Simulation summary

Calculations on PbSiGe18 in Pm with DFT-PBE (remark: doubtful: it includes the strain energy of another functional's geometry) yield an E_form of 0.07 eV atom⁻¹.
Calculations on the (11-20) surface of MnTiSb2 in P-3m1 (8.0 Å film) with DFT (LDA) yield a work function Φ of 4.65 eV.
Calculations on Ti_Zr (site 1 of 2) in Zr4WC5 in R-3m (1/16 substitution) with DFT-PBE yield an energy of substitution of 0.29 eV.
Calculations on the (010) surface of CV2 in Pbcn (5.7 Å film) with DFT-PBE yield an electronic DOS in a window of about ±0.2 eV centered on the Fermi energy of 1.063 states/eV per atom.
Calculations on Br_S in CdZnSSe in P3m1 (1/9 substitution) with DFT-PBEsol yield a lattice parameter a of 4.067 angstrom, a lattice constant c of 6.738 angstrom, a ⟨d⟩ from the doped site to its 4 NNs of 2.769 angstrom and a volumetric strain based on volume per atom of 2.327 %.
With rev-vdW-DF2, we obtain for a two-dimensional crystal of Sn2Ge2Se3Te in Pm (2-layer stack) a CBM effective mass of 0.24 m_0.
Calculations on neutral V_Lu in RbLuO2 in R-3m (28-atom supercell, elemental reference states) with DFT (r2SCAN) yield a ΔE_f of 13.14 eV.
Calculations on a sheet of orthorhombic GeS in Pnma (3 layers) with DFT (LDA) yield a CBM effective mass of 0.47 m_0.
Calculations on HfTiGe2Si2 in C2 with DFT-PBE (remark: doubtful: it includes the strain energy of another functional's geometry) yield an E_form of -0.44 eV atom⁻¹.
With HSEsol, we obtain for VAsBr in P3m1 a net magnetization of 0.33 μB/atom.
With DFT-PBE, we obtain for YScTaNbO8 in P2 (remark: doubtful: it includes the strain energy of another functional's geometry) a formation energy referenced to the P2 phases of YScTa2O8 and YScNb2O8 of -3.531 meV/atom.
With PET-OMat-S (machine-learned potential), we obtain for wurtzite tin monocarbide an E_form of 0.74 eV atom⁻¹.
With DFT-PBE, we obtain for neutral Ag_Pt in PtAgCu3 in R3m (simulation box of 35 atoms) an electronic DOS in a window of about ±0.4 eV centered on the Fermi energy of 0.355 states/eV per atom.
With DFT-PBE, we obtain for zinc blende SnGe an electronic DOS in a window of about ±0.4 eV centered on the Fermi energy of 0.082 states/eV per atom.
Calculations on MoTe2 in P21/m with WC (remark: doubtful: it includes the strain energy of another functional's geometry) yield an E_form of -0.20 eV atom⁻¹. Experiment gives it a formation enthalpy of -84 kJ/mol (powder, 298.15 K, quoted from O'Hare and Hope).
With DFT-PBE, we obtain for a (100)-oriented h-TiAl2 surface (slab thickness = 5.9 Å) a mean nearest-neighbour (NN) spacing of 2.761 angstrom, a film thickness t from the outermost nuclear positions of 4.116 angstrom and a shortest interatomic contact of 2.735 angstrom.
With DFT-PBEsol, we obtain for Ga substituting for Si (8-fold site) in YbScSi2 in Amm2 (under +0.75% of biaxial strain in the (100) plane (on the ordered crystal's own axes), 25% Ga) an electronic DOS in a window of about ±0.4 eV centered on the Fermi energy of 1.593 states/eV per atom.
Calculations on hafnium titanate in P21/m with hybrid DFT (HSE06) yield a calculated E_g of 4.50 eV. As measured, HfTiO4 (orthorhombic, Pbcn) has an optical gap of 3.42 eV (film, annealed, indirect allowed transition, XPS Hf:Ti 0.38:0.62, optical absorption).
Calculations on Ta substituting for W in TiWO5 in Cc (1 in 4) with DFT-PBEsol yield a lattice parameter a of 12.54 angstrom, a b lattice parameter of 4.813 angstrom, a lattice constant c of 5.443 angstrom, a ⟨d⟩ from the doped site to its 6 NNs of 1.987 angstrom and a volumetric strain based on volume per atom of 0.495 %.
With PBE+D3, we obtain for a sheet of CuSe in P4/nmm (2 layers) a work function Φ of 5.34 eV.
With hybrid DFT (HSE06), we obtain for a sheet of GeSb2Te4 in R3m (1 layer) a calculated E_g of 0.65 eV.
Calculations on a (101)-oriented copper monoxide surface in P42/mmc (slab thickness = 10.1 Å) with DFT-PBE yield an electronic DOS in a window of about ±0.2 eV centered on the Fermi energy of 0.589 states/eV per atom.
Calculations on Ti4CSe in F222 with DFT-PBE yield a lattice parameter a of 6.505 angstrom, a b lattice parameter of 6.512 angstrom, a lattice constant c of 9.515 angstrom, a mass density of 4.655 g/cc, a mean nearest-neighbour (NN) spacing of 2.177 angstrom and a mean Se–neighbor distance (6 nearest neighbors) of 2.358 angstrom.
Calculations on a (001)-oriented alpha-cristobalite silicon(IV) oxide surface in P41212 (slab thickness = 10.6 Å) with vdW-DF-cx yield an IP of 8.20 eV. Measurements on SiO2 (amorphous) find an ionisation energy of 9.4 eV.
Calculations on W_Ti in ZrTiC2 in R-3m (14.3% W doping) with WC yield an electronic DOS in a window of about ±0.4 eV centered on the Fermi energy of 0.215 states/eV per atom.
Calculations on a (0001)-oriented hafnium(IV) carbide surface in P63/mmc (slab thickness = 4.6 Å) with WC yield a calculated smallest direct gap of 1.000 eV.
With DFT-PBE, we obtain for Co2NiSi6 in I4/mmm a lattice parameter a of 3.799 angstrom, a lattice constant c of 16.14 angstrom, a mass density of 4.921 g/cc, a mean nearest-neighbour (NN) spacing of 2.314 angstrom and a shortest interatomic contact of 2.301 angstrom.
Calculations on CdCrTe2 in R3m with DFT-PBEsol yield a net magnetization of 1.00 μB/atom.
Calculations on La2SO6 in C2/c with DFT-PBE yield a calculated E_g of 4.89 eV. Experiment gives La2SO6 (C2/c) a band gap of 5.3 eV (monoclinic).
With DFT-PBEsol, we obtain for Mn_Ti in C14 TiFe2 (8.33% Mn doping) a lattice parameter a of 4.656 angstrom, a lattice constant c of 7.636 angstrom, a ⟨d⟩ from the doped site to its 16 NNs of 2.742 angstrom and a volumetric strain based on volume per atom of -0.200 %.
With DFT (LDA), we obtain for a (11-20)-oriented CaHfO2F2 surface in R3m (slab thickness = 7.3 Å) a surface energy per unit area of 0.85 J m⁻².
With DFT (r2SCAN), we obtain for TlTaS3 in Pnma an E_form of -0.96 eV atom⁻¹.